Computed values

When cubic BP is calculated with WC, the E_form is -0.45 eV per atom. Measurements on BP (F-43m) find a formation enthalpy of -115.5 kJ/mol (298 K, fluorine combustion calorimetry). When NaNCO (R3m) is calculated with GGA-PBEsol, the E_form is -0.97 eV per atom. Experimentally, NaNCO (R3m) has a formation enthalpy of -405 kJ/mol (298.15 K, critically evaluated thermochemical data). We ran PET-OMAD-S (machine-learned potential) on Mg4TlAg3 (Im-3m) and found that its E_form is -0.17 eV per atom. We ran r²SCAN on MgTi3B8 (P6/mmm) (remark: doubtful: it includes the strain energy of another functional's geometry) and found that its E_form is -0.84 eV per atom. When InGaAlAs3 (Imm2) is calculated with GGA-PBE, the E_form is -0.34 eV per atom. When TiH2 (P42/mnm) is calculated with PET-OMat-S (machine-learned potential) (remark: doubtful: it relaxed to a cell whose proportions differ from the given one's by over 8%), the E_form is -0.28 eV per atom. In the lab, TiH2 (γ) shows a formation enthalpy of -144.4 kJ/mol. When Mg2FeBr6 (Fm-3m) is calculated with WC (remark: doubtful: it includes the strain energy of another functional's geometry), the E_form is -0.63 eV per atom. When Ru3OsSi4 (Im-3m) is calculated with LDA, the E_form is -0.63 eV per atom.